Simulation summary

Within OFR2, chalcopyrite AgInSe₂ [#122] ((110) in-plane biaxial strain of +0.5%) (remark: doubtful: the gap is so narrow that the bands may be crossed or inverted) is found to have a calculated smallest direct gap of 0.097 eV. In experiments on unstrained AgInSe2 (I-42d), the band gap is 1.2 eV (powder, optical band gap). SrNa2S2 [I4/mmm] (on the lattice of SrAg2S2) was studied in rMGGAC, where its calculated smallest direct gap equals 3.341 eV. MgTlO6I [P312] was studied in HSE06, where its calculated smallest direct gap equals 2.280 eV. LaLiCdAs2 [P3m1] (-0.75% biaxial strain in the (0001) plane) was studied in WC, where its calculated smallest direct gap equals 0.999 eV. Within LDA, CdGa4P4Se [Cm] is found to have a calculated smallest direct gap of 1.110 eV. Within LDA, monoclinic C₁₀H₈N₂ [#14] is found to have a calculated smallest direct gap of 3.117 eV. triclinic C₁₁H₁₂FIN₄O₃ [#1] (under an applied pressure of 2 GPa) was studied in HSE06+D3(BJ), where its calculated smallest direct gap equals 3.897 eV. Within GW (G0W0@r²SCAN), cubic Ba₂CdSeO₆ [#225] is found to have a calculated smallest direct gap of 1.641 eV and a median energy of the optical transitions of 10.19 eV.